Simulation summary

Task: estimate the HSEsol result for Ta2SnSi3C6 (space group P1).
Answer: atomic volume 12.5 A^3/atom

Q: What does PBEsol give for RbLiMoO₄ (rubidium lithium molybdate) (space group P6₃, hexagonal)?
A: The frequency of the lowest Γ-point optical mode (negative values denote imaginary frequencies) is 28.85 cm-1, the average high-frequency dielectric constant is 2.691, the mean long-wavelength refractive index is 1.641 and the birefringence Δn (n_e − n_o) is 0.003.

Task: estimate the MS2 result for Cs₂SiH₆ (space group Fm3̄m, cubic) (+2% uniaxial deformation along [001], cell otherwise fixed).
Answer: average electron effective mass 0.45 m0

Q: What does r2SCAN give for Zr₂Ir₂InAl (space group P6̄m2, hexagonal)?
A: The density is 11.07 g/cc, the average nearest-neighbour interatomic distance is 2.722 angstrom, the a-axis lattice constant is 4.593 angstrom, the unit-cell edge length c is 5.820 angstrom and the average In-site bond length (11 nearest neighbors) is 2.908 angstrom.

Task: estimate the HSE06 result for kesterite CZTS (P = 16 GPa).
Answer: theoretical minimum direct band gap 1.903 eV and m_h* (harmonic average over directions) 0.455 m0

Task: estimate the TASK result for Ba3CaSe4 (space group P4/mmm).
Answer: average electron effective mass 0.43 m0

Task: estimate the r2SCAN result for MnFe₅Pd₂ (space group Pmmm, orthorhombic) (biaxially strained by +2% in the (001) plane, cell otherwise fixed).
Answer: electronic DOS in a window of about ±0.2 eV centered on the Fermi energy 0.623 states/eV per atom, electron spin polarization in an energy window around E_F -54.65 %, largest atomic spin magnetic moment 3.922 μ_B, energy difference ΔE with respect to the unstrained lattice 10.17 meV atom⁻¹ and mean in-plane stress (negative in compression) 5.859 GPa

Task: estimate the PET-MAD-S 1.6 (machine-learned potential) result for Au2AgSn4 (space group R-3m) (remark: without LO-TO splitting).
Answer: highest-frequency Γ mode without LO–TO splitting 155 cm-1

Task: estimate the LDA result for simple cubic tin.
Answer: atomic volume 27.0 A^3/atom
Experiment gives Sn (I41/amd) a volume of 27.05 Å³/atom (diffraction).

Task: estimate the PBEsol result for BeCdHgTe₃ (space group Cm, monoclinic).
Answer: m_h* (harmonic average over directions) 0.158 m0, arithmetic mean of the Voigt and Reuss shear moduli 19.37 GPa, Hill Young's modulus E_H 51.03 GPa, Poisson's ratio (Hill) 0.318 and longitudinal wave velocity of the polycrystalline aggregate 3.321 km s⁻¹

Task: estimate the PBEsol result for GeSiO₄ (space group P4̄2₁m, tetragonal) ((001) biaxial strain, ε = +1.6%).
Answer: atomic volume 8.9 A^3/atom

Q: What does PBEsol give for Au2Cu3NiGa2 (space group Amm2)?
A: The electronic DOS in a window of about ±0.2 eV centered on the Fermi energy is 0.356 states/eV per atom, the arithmetic mean of the Voigt and Reuss shear moduli is 34.58 GPa, the Hill Young's modulus E_H is 96.70 GPa, the Poisson's ratio (Hill) is 0.398, the longitudinal wave velocity of the polycrystalline aggregate is 4.124 km s⁻¹ and the transverse sound velocity v_t of the polycrystalline aggregate is 1.696 km s⁻¹.

Q: What does r2SCAN give for Ag₂HgSiSeTe₃ (space group Cm, monoclinic) (Cm configuration, 50% heteroatomic pairs)?
A: The density is 6.159 g/cc, the average nearest-neighbour interatomic distance is 2.564 angstrom, the a-axis lattice constant is 12.90 angstrom, the unit cell dimension b is 8.666 angstrom, the unit-cell edge length c is 8.739 angstrom and the conventional unit-cell parameter β is 90.31 deg.

Task: estimate the HSE06+D3(BJ) result for Ga₂Sb₂Se₃Te₃ (space group P2/m, monoclinic).
Answer: electronic DOS in a window of about ±0.2 eV centered on the Fermi energy 0.351 states/eV per atom

Q: What does LDA give for Rb₂CdGeO₄ (space group I4̄, tetragonal) (remark: doubtful: it includes the strain energy of another functional's geometry)?
A: The ΔH_f is -1.82 eV per atom.

Q: What does PBE+U give for Y₂NiO₄ (space group Cmce, orthorhombic)?
A: The a-axis lattice constant is 5.332 angstrom, the unit cell dimension b is 11.60 angstrom and the unit-cell edge length c is 5.622 angstrom.

Q: What does LAK give for La2Au3Al4Ge (space group P-4m2) (remark: doubtful: it includes the strain energy of another functional's geometry)?
A: The ΔH_f is -0.72 eV per atom.

Task: estimate the PBEsol result for ZrVCu₂Sn₄ (space group P4mm, tetragonal).
Answer: c33 156.9 GPa, c44 37.39 GPa, Poisson's ratio (Hill) 0.313, longitudinal wave velocity of the polycrystalline aggregate 4.505 km s⁻¹, transverse sound velocity v_t of the polycrystalline aggregate 2.350 km s⁻¹ and Debye temperature Θ_D from the average sound velocity 296.2 K

Q: What does r2SCAN give for Ag₃HfF₇ (space group Cm, monoclinic) (under uniaxial strain of -1.2% in the [100] direction)?
A: The a-axis lattice constant is 7.622 angstrom, the unit cell dimension b is 7.600 angstrom, the unit-cell edge length c is 6.217 angstrom, the density is 6.717 g/cc, the average nearest-neighbour interatomic distance is 2.127 angstrom and the distance from silver to the closest atom in its first coordination shell is 2.270 angstrom.

Task: estimate the vdW-DF-C09 result for Zr₃Nb₃N₄O₆ (space group Amm2, orthorhombic) (remark: doubtful: the average over energy may be far from the value at the Fermi level itself, and can even change the other way).
Answer: electronic DOS in a window of about ±0.4 eV centered on the Fermi energy 0.391 states/eV per atom

Q: What does PBEsol give for Mn3Zn11 (space group Immm) (-3% biaxial strain in the (001) plane)?
A: The atomic volume is 13.4 A^3/atom.

Q: What does r²SCAN+D3(BJ) give for VMoNbS₆ (space group Cm, monoclinic)?
A: The electronic DOS in a window of about ±0.2 eV centered on the Fermi energy is 0.353 states/eV per atom.

Task: estimate the LDA result for C₄Cl₄S₃ (space group P1̄, triclinic) (P = 2 GPa).
Answer: theoretical minimum direct band gap 1.279 eV

Q: What does r2SCAN give for BeCdSi2As4 (space group I-4)?
A: The m_h* (harmonic average over directions) is 0.224 m0, the arithmetic mean of the Voigt and Reuss shear moduli is 46.20 GPa, the Hill Young's modulus E_H is 115.1 GPa, the c11 is 119.2 GPa and the c12 is 51.43 GPa.

Q: What does PBEsol give for Ti5WPt4 (space group P4/mmm)?
A: The atomic volume is 15.4 A^3/atom.

Q: What does PET-OMat-S (machine-learned potential) give for LaScPtPdZn4 (space group Amm2)?
A: The ΔH_f is -0.60 eV per atom.

Task: estimate the rev-vdW-DF2 result for HgO (mercuric oxide) (space group P3₂21, trigonal) ((101̄0) biaxial strain, ε = -1.5%) (remark: doubtful: the differences between the cells may be largely numerical noise or rounding).
Answer: average electron effective mass 1.71 m0

Q: What does PBEsol give for NiVO₄ (space group Imma, orthorhombic) (remark: doubtful)?
A: The atomic volume is 9.3 A^3/atom.

Q: What does PBEsol give for NaLiRaSnSe₄ (space group I4̄, tetragonal) ((001) biaxial strain, ε = -1.6%)?
A: The median optical transition energy is 5.013 eV, the energy difference ΔE with respect to the unstrained lattice is 3.151 meV atom⁻¹ and the mean in-plane stress (negative in compression) is -1.099 GPa.

Q: What does r²SCAN+rVV10 give for GeWS₂Se₂ (space group C2/m, monoclinic)?
A: The density is 6.201 g/cc, the average nearest-neighbour interatomic distance is 2.462 angstrom, the a-axis lattice constant is 13.15 angstrom, the unit cell dimension b is 3.426 angstrom, the unit-cell edge length c is 6.358 angstrom and the conventional unit-cell parameter β is 116.5 deg.

Task: estimate the HSE06+D3 result for Si₆H₁₂N₃OP (space group R3m, rhombohedral).
Answer: theoretical minimum direct band gap 3.900 eV

Task: estimate the PBEsol result for β-molybdenum digermanide ((100) biaxial strain, ε = +2.4%).
Answer: atomic volume 15.3 A^3/atom
As measured, unstrained MoGe2 (Pnma) has a volume of 15.65 Å³/atom (diffraction).